First-principles data

Hf3TiO8 [Immm, No. 71] by DFT (PBE) (remark: doubtful) -> mean electron effective mass 1.39 electron masses
NaY2CuS4 [Cmcm, No. 63] by r²SCAN+D3(BJ)-ATM -> mean electron effective mass 0.74 electron masses
InGaP2 [Amm2, No. 38] by DFT-LDA -> mean electron effective mass 0.07 electron masses [measured: InGaP2 (alloy, F-43m): electron mass = 0.092 m_e (film, optically detected cyclotron resonance)]
Sn3SSe5 [P31m] by r²SCAN+rVV10 -> mean electron effective mass 0.34 electron masses
Mg2CdZn3O6 [R3, No. 146] by RPBE -> mean electron effective mass 0.21 electron masses
Mg2CdC3N6 [C2/m, No. 12] by DFT-LDA -> mean electron effective mass 1.02 electron masses
Pb2BiSb3O6S6 [P1, No. 1] by DFT (PBEsol) (remark: doubtful) -> mean electron effective mass 0.74 electron masses
CsZnBAs2O8 [P-1, No. 2] by DFT (PBE) -> mean electron effective mass 0.54 electron masses
BiSbI6 [R3, No. 146] by r²SCAN+D3(BJ) -> mean electron effective mass 0.54 electron masses
KRbSn2O3 [R-3m, No. 166] by PW91 -> mean electron effective mass 0.29 electron masses
Sn3SiC4 [P-43m, No. 215] by DFT (PBE) -> mean electron effective mass 2.33 electron masses
Al3In2Ga3N8 [P-4, No. 81] by DFT (PBE) -> mean electron effective mass 0.18 electron masses